First-principles data

aluminium oxide [Cm, #8], neutral Al vacancy (V_Al), cell size N_atoms = 30 | LAK | theoretical widest band gap in the vicinity of the Fermi level 2.625 eV | theoretical energy gap between occupied and unoccupied states 0.078 eV [experiment: undoped Al2O3 (α (sapphire), R-3c): band gap = 8.8 eV]
caesium hexachloroniobate(V) [R-3m, #166], Sn replacing Nb (Sn_Nb), 1 in every 4 substituted | DFT-HSE06 | theoretical widest band gap in the vicinity of the Fermi level 2.891 eV | theoretical energy gap between occupied and unoccupied states 0.167 eV | total spin moment per cell 1 Bohr magnetons | largest atomic spin magnetic moment 0.116 Bohr magnetons
ordered In0.8Ga0.2P0.8As0.2 [I-4m2, #119], Se replacing P (Se_P) (next to 4 In), 1 in every 12 substituted | r2SCAN+D3(BJ) | theoretical widest band gap in the vicinity of the Fermi level 0.833 eV | theoretical energy gap between occupied and unoccupied states 0.000 eV
trithorium tetranitride [R-3m, #166] | DSH | theoretical widest band gap in the vicinity of the Fermi level 2.609 eV | theoretical energy gap between occupied and unoccupied states 2.609 eV [experiment: band gap = 1.7 eV]
Bi2Se3O10 [C2/c, #15], Mn replacing Se (Mn_Se) (3-fold site), 1 in every 6 substituted | DFT-HSE06 | theoretical widest band gap in the vicinity of the Fermi level 3.175 eV | theoretical energy gap between occupied and unoccupied states 3.175 eV | total spin moment per cell 3 Bohr magnetons | largest atomic spin magnetic moment 2.629 Bohr magnetons
ordered Sc0.4Ga0.4Al0.2N [C2/m, #12], neutral interstitial O (O_i), cell size N_atoms = 30 | HISS+SOC | theoretical widest band gap in the vicinity of the Fermi level 3.382 eV | theoretical energy gap between occupied and unoccupied states 3.382 eV
ordered In0.75Al0.25N [Pc, #7], P replacing N (P_N) (site 4 of 4), 1 in every 16 substituted | r2SCANh | theoretical widest band gap in the vicinity of the Fermi level 1.250 eV | theoretical energy gap between occupied and unoccupied states 1.250 eV
beta-CuCNS [P6_3mc, #186], Hg replacing Cu (Hg_Cu), 1 in every 8 substituted | r2SCAN+rVV10 (remark: doubtful) | theoretical widest band gap in the vicinity of the Fermi level 1.008 eV [experiment: undoped CuCNS (P63mc): band gap = 3.6 eV]